Computed values

| compound | symmetry | functional | remark | ΔEf [eV atom⁻¹] | lab value |
|---|---|---|---|---|---|
| AuCl3 | P21/c | MACE-MPA-0 (a learned potential that was trained on PBE), at its own relaxed structure and not DFT's | - | -0.3 | formation enthalpy = -118 kJ/mol (298 K) |
| half-Heusler TiPtSn | F-43m | r²SCAN+D3 | - | -0.9 | - |
| MgBr2 | P-3m1 | rev-vdW-DF2 | - | -1.5 | formation enthalpy = -524.2 kJ/mol (powder, 298 K, solution calorimetry) |
| rock-salt HfN | - | HSEsol | - | -1.9 | formation enthalpy = -369.2 kJ/mol (298.15 K) |
| CuAl2O4 | Fd-3m | HSE06+D3 | - | -2.5 | formation enthalpy = -1823 kJ/mol (298 K) |
| AlB2-type HoB2 | - | r²SCAN+D4 | - | -0.7 | - |
| MoF5 | C2/m | optB86b-vdW | - | -2.6 | formation enthalpy = -1387 kJ/mol, or -2.396 eV/atom (alkaline hydrolysis calorimetry) |
| Heusler Ni2MnSn | - | HSE06, corrected for spin-orbit coupling | - | -0.3 | formation enthalpy = -119 kJ/mol (give or take 0.03, by high-temperature direct reaction calorimetry) |
| MgS | F-43m | vdW-DF3-opt2 | - | -1.5 | MgS (Fm-3m): formation enthalpy = -346 kJ/mol (298.15 K) |
| orthorhombic LaFeO3 | Pnma | vdW-DF2 | - | -2.7 | formation enthalpy = -1351 kJ/mol (compiled experimental thermochemistry) |
| scheelite-type CaMoO4 | I41/a | PBEsol | - | -2.6 | formation enthalpy = -1544.6 kJ/mol (298 K) |
| AlB2-type YB2 | P6/mmm | vdW-DF3-opt2 | - | -0.6 | - |
| klockmannite CuSe | P63/mmc | BEEF-vdW | - | -0.1 | formation enthalpy = -39.5 kJ/mol (α, 298.15 K, direct synthesis calorimetry) |
| Tl3CuNb2Se12 | P21/c | PBEsol | - | -0.4 | - |
| hexagonal Laves phase ZrAl2 | - | OFR2 | - | -0.6 | formation enthalpy = -169 kJ/mol (give or take 0.023, at 298 K, by solution calorimetry) |
| pyrite-type RhSe2 | - | revPBE+D3 | - | -0.5 | - |
| P-phase NaNbO3 | Pbcm | PBE | - | -2.5 | formation enthalpy = -1315.9 kJ/mol (298 K) |
| α-FeP4 | P21/c | BEEF-vdW | - | -0.3 | - |
| LaAu2Ge2 | I4/mmm | LAK | - | -0.5 | - |
| Rb2AgVS4 | Fddd | PBE0 | - | -1.1 | - |
| inyoite (CaB3O3(OH)5·4H2O) | - | r2SCAN | - | -1.6 | - |
| CsYZnSe3 | Cmcm | PBE | - | -1.4 | - |
| β-Ga2O3 | C2/m | PBE | - | -1.8 | formation enthalpy = -1089.1 kJ/mol (β, monoclinic) |
| alpha-InCl | - | revPBE | it relaxed far from the starting structure | -0.8 | formation enthalpy = -186 kJ/mol (298 K) |